When CoAg3Cu2 (space group P4mm, no. 99) (at p = 4.5 GPa) is calculated with LDA, the magnetization M is 0.25 μB/atom.
We ran PBE on TiSi3C3Sn (space group P3m1, no. 156) and found that its magnetization M is 0.02 μB/atom.
When MnFePtCo9 (space group P3m1, no. 156) (+2% equibiaxial strain in (0001), other strain components zero) is calculated with PBE, the magnetization M is 1.79 μB/atom.
We ran PBE on Sr3Ru2O7 (space group I4/mmm) (-2.25% uniaxial strain along [110], other dimensions held) and found that its magnetization M is 0.31 μB/atom.
When CaY2CrO6 (space group R-3, no. 148) (at p = 4 GPa) is calculated with LDA, the magnetization M is 0.20 μB/atom.
When RuWO5 (space group I4mm) (at 3 GPa) is calculated with PBE, the magnetization M is 0.13 μB/atom.
When Ba2TiRuO6 (space group Fm-3m, no. 225) is calculated with PBEsol, the magnetization M is 0.18 μB/atom.
We ran PBEsol on L12 MnPt3 (space group Pm-3m, no. 221) (antiferromagnetic order between adjacent (110) planes) and found that its magnetization M is 0.00 μB/atom. Experiment gives MnPt3 (Cu3Au type, Pm-3m) a saturation moment per atom of 1.03 μB (77 K).
When CoCu3 (space group Cmmm) is calculated with LAK, the magnetization M is 0.47 μB/atom.
When GdTaP2Cl2 (space group R-3m) is calculated with PBE, the magnetization M is 1.16 μB/atom.
When KCrS2 (space group R-3m, no. 166) ((0001) in-plane biaxial strain of -3.6%) is calculated with LDA, the magnetization M is 0.75 μB/atom.
We ran PBEsol on Ti2RuAlO6 (space group C2/m, no. 12) (at p = 12 GPa) and found that its magnetization M is 0.17 μB/atom.
We ran PBE+U on BiFeTa2O8 (space group Cm, no. 8) (ε_[010] = +1%, uniaxial) and found that its magnetization M is 0.42 μB/atom.
When CsCoZn3F9 (space group P-6c2, no. 188) is calculated with PBE+U, the magnetization M is 0.21 μB/atom.
We ran rev-vdW-DF2 on CoCuTe3 (space group C2/m, no. 12) ((001) in-plane biaxial strain of +2%) and found that its magnetization M is 0.14 μB/atom.
When MoVS2Se2 (space group P-6m2, no. 187) ((0001) in-plane biaxial strain of -1.2%) is calculated with PBE+D3(BJ), the magnetization M is 0.13 μB/atom.
We ran PBEsol on Bi2FeAlO6 (space group C2/m, no. 12) (remark: doubtful) and found that its magnetization M is 0.25 μB/atom.
We ran PBE on Pb2FeTaO6 (space group Pmm2, no. 25) ((010) in-plane biaxial strain of +1%) (remark: not the ground state) and found that its magnetization M is 0.45 μB/atom.
When Sr2NiGe3 (space group Pnnm, no. 58) is calculated with PBE, the magnetization M is 0.00 μB/atom.
When MnNi3 (space group P4/mmm, no. 123) is calculated with r2SCAN (remark: not the ground state), the magnetization M is 1.42 μB/atom. Experimentally, MnNi3 (phase not stated) has a saturation moment per atom of 1.02 μB.
When Fe3Co3Si2 (space group R3m, no. 160) is calculated with LDA, the magnetization M is 1.32 μB/atom. As measured, Fe1.5Co1.5Si (alloy, Fm-3m) has a saturation moment per atom of 1.405 μB (1.8 K, SQUID magnetometry).
When Sr2CaRu3O9 (space group Cmmm, no. 65) is calculated with LDA, the magnetization M is 0.15 μB/atom.
When β-Cu2P2O7 ((100) in-plane biaxial strain of -0.5%) is calculated with PBE+U+D3(BJ) (remark: not the ground state), the magnetization M is 0.18 μB/atom.
We ran r2SCAN on MnFe3 (space group R-3m, no. 166) and found that its magnetization M is 1.98 μB/atom.